First-principles data

[PBE+SOC] WC-type NbN, uniaxial [1-100] strain of +1%: electronic DOS in a window of about ±0.2 eV centered on the Fermi energy = 0.116 states/eV per atom
[DFT-PBE] tetragonal Ba2RuNbO6 (space group No. 123), biaxially strained by +3% in the (001) plane: strain perpendicular to the (001) plane = -1.471 %
[MACE-MPA-0 (machine-learned potential)] hexagonal FePd (space group No. 187): elastic stiffness constant C44 = 48.23 GPa, Poisson's ratio (Hill) = 0.338, isotropic aggregate VP = 5.081 km/s, speed of sound (shear waves, polycrystal) = 2.514 km/s, Debye characteristic temperature from elastic data = 347.7 K
[DFT (r2SCAN)] orthorhombic CaHf2O5 (space group No. 63), biaxially strained by -0.75% in the (001) plane (remark: doubtful): directionally averaged hole effective mass (harmonic mean) = 1.732 m0
[DFT (LDA)] trigonal GaAlSeS (space group No. 156): calculated electronic band gap = 1.12 eV
[MACE-MPA-0 (machine-learned potential)] orthorhombic Ta2Se5 (space group No. 65): mean atomic volume = 28.2 Å³/atom
[WC] rhombohedral NaNbO3 (space group No. 160), biaxially strained by -0.75% in the (0001) plane: calculated minimum direct band gap = 3.348 eV [experimental value: unstrained NaNbO3 (Pbcm): smallest direct gap = 4.45 eV (295 K, spectroscopic ellipsometry)]
[DFT (r2SCAN)] C54 TiSi2 (space group Fddd): mean atomic volume = 14.0 Å³/atom [experimental value: volume = 14.14 Å³/atom (diffraction)]